crystal & space group & case & method & remark & least direct gap by G0W0 from r2SCAN [eV] & excess of the least direct gap over the band gap by G0W0 from r2SCAN [eV] & lab value \\
\hline
wolframite InTaO4 & P2/c & start: r²SCAN & G0W0@r2SCAN & - & 5.86 & 0.20 & - \\
NaCu2VSe4 & P1 & start: r²SCAN & G0W0@r2SCAN & - & 1.56 & 0.00 & - \\
Pb$_{2}$MgTeO$_{6}$ & R3, No. 146 & start: r²SCAN & G0W0@r2SCAN & - & 4.88 & 0.26 & - \\
Er2Si2O7 & C2/m & - & G0W0@r2SCAN & 4f levels left out & 7.72 & 0.00 & - \\
RhNbO4 & I41md & start: r²SCAN & G0W0@r2SCAN & - & 1.98 & 0.01 & - \\
LaPS & Pnma & start: r²SCAN & G0W0@r2SCAN & - & 1.37 & 0.47 & - \\
SiO$_{2}$ & I4$_{1}$/amd, No. 141 & start: r²SCAN & G0W0@r2SCAN & - & 9.94 & 0.00 & SiO2 (P42/mnm): optical gap = 8.75 eV (single crystal, 290 K, optical absorption threshold) \\
Ba$_{2}$Ca$_{2}$As$_{2}$O & I4/mmm, No. 139 & - & G0W0@r2SCAN & - & 1.53 & 0.00 & - \\